Computed values

Ca3PbO4 (Pm-3m) / HSE06 / energy above the lowest-energy combination of other phases: 115 meV atom⁻¹
Li2Pd2Sn (R-3m) / PBE / heat of formation: -0.6 eV/atom
Mg4In3N (P-3m1) / r²SCAN / heat of formation: -0.3 eV/atom
CaIn2 (P63/mmc) / r2SCAN with the coupling to phonons / electronic heat capacity coefficient γel (r2SCAN functional): 0.91 mJ/(mol K²)
RbTaB6O12 (R-3) / HSE06 / theoretical minimum vertical gap between the valence and conduction bands: 6.58 eV
NaReP2 (P63/mmc) / r2SCAN+rVV10 / calculated density: 6.63 g/cm3 / energy above the lowest-energy combination of other phases: 8 meV atom⁻¹ / crystal binding energy relative to isolated atoms: 4.51 eV/atom
InS (Pnnm) / r²SCAN / isochoric thermal pressure coefficient γV at 300 K from r²SCAN: 0.40 MPa/K / lowest axial thermal expansion coefficient α_min at 300 K from r²SCAN: -2.9 ppm/K
tetragonal PbTiO3 (P4mm) / PBEsol / calculated density: 7.92 g/cm3 [observed: density 7.94 g/cm³ (tetragonal, calculated from crystal structure)]
BaMgS4 (P21/c) / r²SCAN / heat of formation: -1.3 eV/atom
Ti2NbAl (Fm-3m) / PBEsol, fully quasi-harmonic / mean linear thermal expansion coefficient at 300 K (full QHA, PBEsol): 8.3 ppm/K
SrAu2GeSe4 (I222) / r2SCAN+rVV10 / heat of formation: -0.7 eV/atom
Pb5Po3Se2 (R-3m) / HSE06 / theoretical bandgap: 0.6 eV
Na2ZnCl4 (I-42m) / r²SCAN / volume: 25 Å^3/atom
YPd2BeSi (I4mm) / PBEsol / resistivity of a square wire of width 8 nm at 300 K: 35.2 uOhm cm
RbIF2 (Pa-3) / HSE06 / theoretical bandgap: 4.7 eV
Tc5Si3 (I4/mcm) / r²SCAN / total magnetic moment per atom: 0.0 μ_B/atom
Ba3Mn2Cd4Sb6 (C2/m) / HISS / theoretical bandgap energy Eg from HISS: 1.08 eV / offset of the lowest direct gap above the band gap calculated with HISS: 0.05 eV
KCaBr2Cl (Cmcm) / r2SCAN+rVV10 / heat of formation: -2.4 eV/atom
CdHSI (Pmn21) / r²SCAN / r2SCAN high-frequency relative permittivity: 5.18
ordered Sr0.5Ca0.5RhSi2 (Amm2) / r²SCAN / heat of formation: -0.7 eV/atom
YBiAl2Se6 (Pm) / r2SCAN+rVV10 / volume: 28 Å^3/atom
Heusler MgPd2In / r²SCAN / flat-surface absorptance averaged over the solar spectrum: 24 % / plasmonic FOM (−Re ε/Im ε) at 633 nm: 2.30 / reflectance at 633 nm: 78 % / daylight transmittance at a film thickness of 10 nm: 61 %
Pr4As3 (I-43d) / PBEsol, at 300 K with vibrations / atomic volume at 300 K with phonon contributions (PBEsol): 26.19 Å^3/atom
YZnAlC2 (P3m1) / r²SCAN / theoretical minimum vertical gap between the valence and conduction bands: 1.65 eV
HgScGaI6 (P312) / HSE06 / theoretical bandgap: 1.5 eV
YAcIn (P63/mmc) / PET-OMat, harmonic, on a structure that the potential relaxed and DFT didn't / minimum optical mode frequency at Γ from a machine-learning force field (MLFF, imaginary modes negative): 45 cm^-1 / ML-potential frequency of the top Gamma-point phonon excluding the LO shift: 137 cm^-1 / lowest vibrational wavenumber among modes that double the unit cell (machine-learned force field, negative when imaginary): -34 cm^-1 / MLIP minimum phonon frequency ω_min (negative if imaginary, otherwise 0): -34 cm^-1 / highest phonon wavenumber calculated with a machine-learning force field: 140 cm^-1
ordered BiIn0.5Al0.5Se3 (Pm) / optB86b-vdW / heat of formation: -0.5 eV/atom
Na2Ba2O (Ibam) / HSE06 / heat of formation: -1.1 eV/atom
Y2MgSe4 (P2/m) / perturbation theory for the dielectric response (r2SCAN) / optical dielectric constant entering the Fröhlich polaron model: 6.42
CsSnI3 (Pm-3m), temperature: 300 / PET-OMAD, anharmonic (SCPH), at 300 K (on a structure that the potential relaxed and DFT didn't) / volume at 300 K from SCPH with a machine-learned potential: 47.36 Å^3/atom [observed: CsSnI3 (Pnma): volume 43.59 Å³/atom (300 K, diffraction)]
RbAgBi2O4 (P-3m1) / r²SCAN / r2SCAN high-frequency relative permittivity: 5.48
BiPaO4 (Pnna) / r²SCAN / calculated density: 8.31 g/cm3 / energy above the lowest-energy combination of other phases: 57 meV atom⁻¹ / crystal binding energy relative to isolated atoms: 6.12 eV/atom